Simulation summary

With HSE12, we obtain for the (100) surface of Pt5Ag6 in C2/m (9.1 Å film) a theoretical band gap Eg of 0.00 eV.
With r2SCAN, we obtain for the Al₂Ca₃Ge₄(010) surface in C2/m (6.1 Å film) a theoretical band gap Eg of 0.00 eV.
Calculations on the (0001) surface of Pd3AuBi2Sb6 in R-3 (11.1 Å film) with LDA yield a theoretical band gap Eg of 0.00 eV.
With r2SCAN, we obtain for the CdCsLiO₂(010) surface in P1̄ (11.2 Å film) a theoretical band gap Eg of 1.74 eV.
With HLE17, we obtain for Al₄AsN₂P in P3m1 a theoretical band gap Eg of 0.00 eV.
With PBEsol, we obtain for the (110) surface of Pb4SnS5 in I4/m (19.7 Å film) a theoretical band gap Eg of 0.27 eV. In experiments on bulk Pb0.8Sn0.2S (alloy, Pnma), the band gap is 1.22 eV (295 K, diffuse reflectance).
Calculations on a 2D form of PtSe₂Te₂Zr in Cm (2 layers) with HSE06+D3(BJ) yield a theoretical band gap Eg of 0.53 eV.
Calculations on the Ag₂GeS₄Sr(001) surface in I222 (7.6 Å film) with HSE06 yield a theoretical band gap Eg of 2.63 eV. In the lab, bulk Ag2GeS4Sr (tetragonal Ag2BaGeS4 type, I-42m) shows a band gap of 1.73 eV (powder, diffuse reflectance).
With GW (G₀W₀@PBEsol), we obtain for the CuFSeSr(100) surface in P4/nmm (6.0 Å film) a theoretical band gap Eg of 2.33 eV. Experiment gives CuFSeSr (P4/nmm) an optical gap of 2.8 eV (at an unstated temperature, by optical transmission, on a film).
With HSE06, we obtain for the (010) surface of LaYPt2 in Amm2 (3.8 Å film) a theoretical band gap Eg of 0.00 eV.
Calculations on the Fe(0001) surface in R3̄m (7.7 Å film) with PBEsol yield a theoretical band gap Eg of 0.00 eV. Experimentally, bulk Fe (Im-3m) has a band gap of 0 eV (a metal, no gap).
Calculations on the Al₂CoCu₂(110) surface in I4mm (6.3 Å film) with HISS yield a theoretical band gap Eg of 0.00 eV.
With LDA, we obtain for CGeSi₂ in Fmm2 a theoretical band gap Eg of 0.00 eV.
With HSE06, we obtain for the As₂BiY₃(101̄0) surface in P3̄m1 (14.3 Å film) a theoretical band gap Eg of 0.00 eV.
With HSE06, we obtain for the La₃Pd(110) surface in Cmcm (11.0 Å film) a theoretical band gap Eg of 0.00 eV.
With HSE06, we obtain for the (10-10) surface of Ca2Pd6Sb3 in P-62m (6.6 Å film) a theoretical band gap Eg of 0.00 eV.
With N12-SX, we obtain for AlCOY in P6₃mc a theoretical band gap Eg of 2.24 eV.
With HSEsol+SOC, we obtain for the BeP₂Sr₂(100) surface in Cmc2₁ (3.9 Å film) a theoretical band gap Eg of 2.12 eV.
Calculations on the HgSe₂TeZn₂(112̄0) surface in P3m1 (8.4 Å film) with HSE06 yield a theoretical band gap Eg of 2.01 eV.
With HSE06, we obtain for the CoHf₂Ni₆(001) surface in C2/m (17.8 Å film) a theoretical band gap Eg of 0.00 eV.
Calculations on the (010) surface of Ba4SbBr5 in C2/m (9.8 Å film) with HSE06 yield a theoretical band gap Eg of 1.91 eV.
With revTPSS, we obtain for the Ba₂HfO₄(001) surface in I4/mmm (6.7 Å film) a theoretical band gap Eg of 2.81 eV.
Calculations on the Ag₂Li₂P₂Sr(101̄1) surface in R3̄m (3.7 Å film) with PBEsol (remark: doubtful: the gap is so narrow that the bands may be crossed or inverted) yield a theoretical band gap Eg of 0.06 eV.
With HSE06, we obtain for Mn6Sn2CN in C2/m (remark: doubtful: it relaxed to a cell whose proportions differ from the given one's by over 8%) a theoretical band gap Eg of 0.00 eV.
Calculations on the (100) surface of Hg3Zn2Te5 in Imm2 (8.9 Å film) with r2SCAN+D4 yield a theoretical band gap Eg of 1.29 eV.
Calculations on a (010) film of IrRhAl4 (about 7 Å thick (on the ordered crystal's own axes), with Ni for the outermost Al) with PBEsol yield a theoretical band gap Eg of 0.00 eV.
With GW (G₀W₀@PBE), we obtain for CdO₃Sr₂ in Immm a theoretical band gap Eg of 2.93 eV.
Calculations on cubic BaSi₂ with sX-LDA (remark: doubtful: the gap is so narrow that the bands may be crossed or inverted) yield a theoretical band gap Eg of 0.09 eV. Experiment gives BaSi2 (orthorhombic) a band gap of 1.3 eV (polycrystal, resistivity vs temperature).
With r2SCAN, we obtain for the stannite Cu₂FeS₄Sn(100) surface (10.8 Å film) (remark: not the ground state) a theoretical band gap Eg of 0.00 eV. Experiment gives bulk Cu2FeS4Sn (tetragonal stannite, I-42m) a band gap of 1.39 eV (powder, UV-Vis-NIR absorption).
With HSE06, we obtain for a (101) slab of Ag₂In (about 8 Å thick ({610} on the underlying cubic axes), with Sn for the outermost In) a theoretical band gap Eg of 0.00 eV.
Calculations on the B₁₂Hf(001) surface in Fm3̄m (11.0 Å film) with HSE06 yield a theoretical band gap Eg of 0.00 eV.
With HSEsol, we obtain for the (100) surface of NbSi2C3 in Imm2 (9.4 Å film) a theoretical band gap Eg of 0.00 eV.